{"compound": "PbZrO3", "space_group": "Amm2", "system": "+1% biaxial strain in the (010) plane", "method": "PW91", "calculated energy gap [eV]": 2.72}
{"compound": "TaSiC2", "space_group": "P3m1", "system": "+1% biaxial strain in the (10-10) plane", "method": "GGA-PBE", "average DOS within approximately ±0.4 eV of the Fermi level [states/eV per atom]": 0.330, "strain energy [meV atom⁻¹]": 2.930, "average in-plane stress (tensile positive) [GPa]": 4.144}
{"compound": "Zn₄As₂S", "space_group": "#123", "method": "PBE+D3", "remark": "doubtful", "average DOS within approximately ±0.2 eV of the Fermi level [states/eV per atom]": 0.295}
{"compound": "Cs₂Se₅", "space_group": "#19", "method": "HSE06@PBE", "calculated Eg^dir [eV]": 1.933}
{"compound": "CrSi2", "space_group": "P6422", "system": "-1.5% biaxial strain in the (0001) plane", "method": "GGA-PBEsol", "softest optical mode frequency at q = 0 (negative if unstable) [1/cm]": 208.9}
{"compound": "AlGaIn₂Se₆", "space_group": "#146", "system": "+3% [0001] uniaxial strain, lateral dimensions fixed", "method": "CHGNet 0.3.0 (machine-learned potential)", "strain energy [meV atom⁻¹]": 2.982, "uniaxial normal stress (compression negative) [GPa]": 1.165}
{"compound": "CaLiP", "space_group": "#189", "system": "-1% equibiaxial strain in (0001)", "method": "GGA-PBEsol", "hole conductivity effective mass (directional harmonic mean) [m_e]": 0.312, "strain energy [meV atom⁻¹]": 1.454, "average in-plane stress (tensile positive) [GPa]": -1.108}
{"compound": "HfCoNiSi2", "space_group": "I-4m2", "system": "-2.4% biaxial strain in the (001) plane", "method": "GGA-PBEsol", "calculated energy gap [eV]": 0.00}
{"compound": "GaS", "space_group": "R3m", "method": "PBE0@PBE", "calculated Eg^dir [eV]": 3.034, "measured": "GaS (P63/mmc): smallest direct gap = 3.05 eV"}
{"compound": "InScY₂N₄", "space_group": "#166", "method": "TPSS", "remark": "doubtful: it includes the strain energy of another functional's geometry", "formation energy from the elements [eV/atom]": -1.33}
{"compound": "NiPtCo", "space_group": "#156", "system": "uniaxially strained by +0.75% along [112̄0]", "method": "SevenNet-l3i5 (machine-learned potential)", "strain energy [meV atom⁻¹]": 0.332, "uniaxial normal stress (compression negative) [GPa]": 1.061}
{"compound": "MgSn₃O₄", "system": "isolated sheet", "method": "HSE06@PBE", "remark": "doubtful", "ionization potential (IP) [eV]": 6.02}
{"compound": "Nb₄Mo₂C₃N₃", "space_group": "#156", "method": "vdW-DF", "average DOS within approximately ±0.4 eV of the Fermi level [states/eV per atom]": 0.353}
{"compound": "NbHfCN", "space_group": "#123", "method": "GGA-PBEsol", "softest optical mode frequency at q = 0 (negative if unstable) [1/cm]": 175.0}
{"compound": "HfSi2", "space_group": "Fddd", "system": "on the lattice of VSi2", "method": "GGA-PBE", "mean NN distance [Å]": 2.469, "mean bond length between the Hf site and its 10 nearest neighbours [Å]": 2.589}
{"compound": "ZrHf₃CN₃", "space_group": "#25", "method": "PET-MAD-S 1.6 (machine-learned potential)", "volume [Å3/atom]": 12.0}
{"compound": "SbTaCl8", "space_group": "P2", "method": "PET-OMat-S+D3(BJ) (machine-learned potential)", "remark": "without LO-TO splitting", "ω_max(Γ) [1/cm]": 391}
{"compound": "Sc₃HfN₄", "space_group": "#221", "method": "GGA-PBE", "volume [Å3/atom]": 11.5}
{"compound": "MnPdSb", "space_group": "#216", "system": "constrained to the NiMnSb lattice", "method": "LDA", "average DOS within approximately ±0.2 eV of the Fermi level [states/eV per atom]": 0.320, "mean Fermi velocity ⟨vF⟩ [10⁵ m/s]": 6.786, "spin polarization near the Fermi level [%]": 27.22, "largest local spin magnetic moment μ_spin [μB]": 3.445, "measured": "unstrained MnPdSb (half-Heusler, F-43m): ordered moment = 3.95 μB (for Mn, spin moment only, XMCD sum rules)"}
{"compound": "BeCaO₄", "space_group": "#14", "method": "GGA-PBEsol", "formation energy from the elements [eV/atom]": -1.60}
{"compound": "1T-VSe₂", "method": "r²SCAN", "remark": "doubtful: it includes the strain energy of another functional's geometry", "formation energy from the elements [eV/atom]": -0.83}
{"compound": "ReMoW₂S₈", "space_group": "#156", "method": "GFN1-xTB (tight binding)", "remark": "doubtful: it relaxed to a cell whose proportions differ from the given one's by over 8%", "average DOS within approximately ±0.4 eV of the Fermi level [states/eV per atom]": 0.212}
{"compound": "CdHgTe2", "space_group": "P3m1", "method": "Stillinger-Weber (force field)", "volume [Å3/atom]": 33.8}
{"compound": "Al₂MgSiO₆", "space_group": "#164", "system": "-3% equibiaxial strain in (0001)", "method": "LDA (VWN)", "hole conductivity effective mass (directional harmonic mean) [m_e]": 1.173}